formula, space group, system, theory, remark, result, experiment
Cs2RhF4Cl2, #139, "neutral Cl_{i}, cell size N_atoms = 36", HISS, -, calculated energy gap between occupied and unoccupied states 1.696 eV; net μ_spin per cell 3 μB; maximum site-projected spin moment 0.752 μB, -
Ca2ZrPt3Ge4 (calcium zirconium platinum germanide), #115, -, HSE06 hybrid DFT, -, bulk modulus 110 GPa, -
Cd2Mn3O8 (cadmium manganese oxide), #12, "(110) surface plane, 5.0 Å thick film", r2SCAN meta-GGA, not the ground state, ionization potential (IP) 5.73 eV, -
Ga2AlBN4, P-42m, "neutral Ga vacancy, 32-atom cell", DFT (PBEsol), -, net μ_spin per cell 3 μB; maximum site-projected spin moment 0.401 μB, -
Zr-Al-Sn compound Zr10AlSn5, #12, near configuration, HSEsol, doubtful: it includes the strain energy of another functional's geometry, pair association energy (negative favors association) -0.013 eV, -
Pt4Ag5, I4/mmm, -, EAM (force field), -, polycrystalline shear modulus in the Voigt-Reuss-Hill approximation 45.70 GPa; modulus of elasticity (Hill average) 124.7 GPa; second-order elastic constant C11 202.1 GPa; second-order elastic constant C12 97.12 GPa; second-order elastic constant C13 144.1 GPa; second-order elastic constant C33 227.4 GPa, -
Ta-Ni-Cu compound TaNiCu, #187, "(11-20) surface plane, 10.3 Å thick film", r2SCAN meta-GGA, -, E_surf 2.61 J/m2, -
Rb3PtH5 (rubidium platinum hydride), #127, "Ga_{Pt}, 1 out of 4", DFT (PBEsol), "doubtful: the moment doesn't fit the electron count, so bands are partly filled on this k-mesh", net μ_spin per cell 0.852 μB; maximum site-projected spin moment 0.017 μB, -
Y3PtIn3Sn2, P-62m, "(10-10) surface, 6.5 Å film", DFT (PBEsol), -, "near-Fermi-level density of states (DOS, window half-width ≈ 0.2 eV) 0.508 states/eV per atom", -
Hf8C3N4, #12, "B_{C} (site 1 of 2), 1 out of 6", HSE06 hybrid DFT, -, substitution energy E_sub 0.86 eV, -
Fe7Ir, I4/mmm, "(100) surface, 6.0 Å film", r2SCAN meta-GGA, -, E_surf 2.54 J/m2, -
Y2Ni4Ga3Si, P-4m2, "neutral Ga vacancy (5-fold site), 30-atom cell, from the pure elements", DFT (PBEsol), -, defect formation enthalpy ΔHf 2.39 eV, -
half-Heusler ScRhTe, -, "Ni_{Rh}, 1 out of 8", PET-OMat-S+D3(BJ) (machine-learned potential), -, substitution energy E_sub 0.95 eV, -
Mg-Yb-Ga compound MgYbGa4, #187, -, DFT (PBEsol), -, calculated Eg 0.00 eV, -
Ba2AuN (barium gold nitride), #166, "(11-20) surface plane, 10.0 Å thick film", HSE06 hybrid DFT, -, avg. NN distance rNN 2.768 Å; separation of the film's two opposite outermost atomic planes 9.014 Å; minimum nearest-neighbour distance 2.478 Å, -
In4GaN5, Imm2, -, PET-OMAD-S+D3(BJ) (machine-learned potential), -, bulk modulus 145 GPa, -
Sc2Zr2Ag, I4/mmm, -, HSE06 hybrid DFT, -, calculated Eg 0.00 eV, -
Pd-Ni compound Pd5Ni, #123, -, r2SCAN meta-GGA, -, "near-Fermi-level density of states (DOS, window half-width ≈ 0.2 eV) 1.106 states/eV per atom; spin polarization near EF -63.41 %; maximum site-projected spin moment 1.095 μB", -
TaMnGe (tantalum manganese germanide), #189, "W_{Ta}, 1 out of 9", mBEEF, doubtful: it includes the strain energy of another functional's geometry, substitution energy E_sub 1.06 eV, -
tetragonal BiOCl, P4/nmm, "neutral O vacancy, 24-atom cell, from the pure elements", r2SCAN+D3(BJ), -, defect formation enthalpy ΔHf 4.24 eV, -
B2 VRu, Pm-3m, "(110) surface, 8.4 Å film", r2SCAN+SOC, -, E_surf 2.45 J/m2, -
Sc5SiSe4, -, "(100) surface slab, approx. thickness: 9 Å, orientation: {310} (parent cubic basis), substitution: S for outermost Se", DFT (PBEsol), -, "near-Fermi-level density of states (DOS, window half-width ≈ 0.2 eV) 0.524 states/eV per atom", -
HfTaNbC3, P3m1, "B substituting for C (site 5 of 6), 1 in 24", r2SCAN+SOC, doubtful: it includes the strain energy of another functional's geometry, substitution energy E_sub 0.48 eV, -
SrC2, C2/m, -, DFT (PBEsol), -, mean atomic volume 18.8 Å^3/atom, SrC2 (I4/mmm): volume = 19.09 Å³/atom (diffraction)
TaB2 (tantalum diboride), #141, -, r2SCAN+D3(BJ)+SOC, doubtful: it includes the strain energy of another functional's geometry, formation energy -0.69 eV atom⁻¹, TaB2 (P6/mmm): formation enthalpy = -209.3 kJ/mol (298 K)
Ca4Ag16BiSb3 (calcium silver bismuth antimonide), #215, -, r2SCAN+SOC, doubtful: it includes the strain energy of another functional's geometry, ΔE_mix vs. F-43m CaAg4Bi and F-43m CaAg4Sb -1.192 meV per atom, -
Ni6BSi2, #157, "neutral B_{Ni} (12-fold site), 27-atom supercell, elemental reference states", HSE06 hybrid DFT, doubtful: it includes the strain energy of another functional's geometry, defect formation enthalpy ΔHf 1.36 eV, -
Rh-Cu-Al compound RhCuAl, #69, -, N12, doubtful: it relaxed to a cell whose proportions differ from the given one's by over 8%, "near-Fermi-level density of states (DOS, window half-width ≈ 0.4 eV) 0.408 states/eV per atom", -
Ca2GaSi (calcium gallium silicide), #38, -, MACE-MPA-0 (machine-learned potential), -, formation energy -0.52 eV atom⁻¹, -
ordered YIn0.2Al0.8, #123, "(110) surface plane, 10.1 Å thick film", HSE06 hybrid DFT, doubtful: it includes the strain energy of another functional's geometry, E_surf 1.09 J/m2, -
Ge2SbS3, #2, "Te_{Sb}, 1 out of 6", DFT-LDA, -, "near-Fermi-level density of states (DOS, window half-width ≈ 0.4 eV) 0.191 states/eV per atom", -
Nb-Mo-Mn compound Nb6Mo5Mn, #71, "(001) surface plane, 20.2 Å thick film", vdW-DF3-opt1, -, "near-Fermi-level density of states (DOS, window half-width ≈ 0.2 eV) 0.756 states/eV per atom", -